Calculated properties

## YMgAsS in P3m1
r2SCAN+rVV10 results
net magnetic moment μ: 0.00 μB per atom

## Ga3InS6 in Pc
r2SCAN+rVV10 results
cell volume per atom: 22.3 A^3/atom

## CrB-type MnB (101)
r²SCAN results
surface energy per unit area: 2.52 J/m^2

## Nb2RhO7 in P21/c
PET-OMat, harmonic, on a structure that the potential relaxed and DFT didn't results
lowest Γ-point optical phonon frequency from a machine-learned potential (negative if imaginary): 25 cm-1
ML-potential frequency of the top Gamma-point phonon excluding the LO shift: 910 cm-1
lowest cell-doubling zone-boundary phonon frequency (MLIP, imaginary modes shown as negative): 12 cm-1
imaginary soft-mode frequency from an ML potential (most negative value, 0 if none): 0 cm-1
upper limit of the phonon spectrum predicted by an ML potential: 947 cm-1
average phonon frequency from a machine-learning interatomic potential: 370 cm-1

## LaCs2F5 in Pnma
PBE0 results
net magnetic moment μ: 0.00 μB per atom

## BaSb2Te4 in P21/c
HSEsol results
heat of formation: -0.66 eV/atom

## TiCrF8 in P-1
r2SCAN+U+rVV10 results
calculated band gap: 0.97 eV

## fcc Y
r²SCAN results
heat of formation: 0.09 eV/atom

## Ta2Zr5La3 in P4/mmm
r²SCAN results
heat of formation: 0.15 eV/atom

## CaF2 in P4/nmm
r²SCAN results
mass density: 3.40 g cm⁻³
decomposition energy (negative if stable): 98 meV atom⁻¹
cohesion energy: 5.43 eV/atom
measured: CaF2 (CaF2 type, Fm-3m): density = 3.18 g/cm³; CaF2 (Fm-3m): cohesive energy = 1548 kJ/mol

## Al2MoTi in Immm
r²SCAN results
mass density: 5.34 g cm⁻³
cohesion energy: 4.76 eV/atom
electronic DOS g(EF): 0.36 per eV per atom

## Fe4Mn3F18 in I-43m
r2SCAN+U+rVV10 results
cell volume per atom: 11.0 A^3/atom

## N2S3Cl in Pbca
HSE06+D3 results
cell volume per atom: 18.7 A^3/atom
measured: volume = 19.44 Å³/atom (diffraction)

## CrBi2SbS6 in P21/c
r2SCAN+rVV10 results
net magnetic moment μ: 0.00 μB per atom

## V2Pd4Au3 in Immm
r²SCAN results
heat of formation: -0.21 eV/atom

## Ru2CoFeAs8 in P2/m
r²SCAN results
bulk modulus K: 149 GPa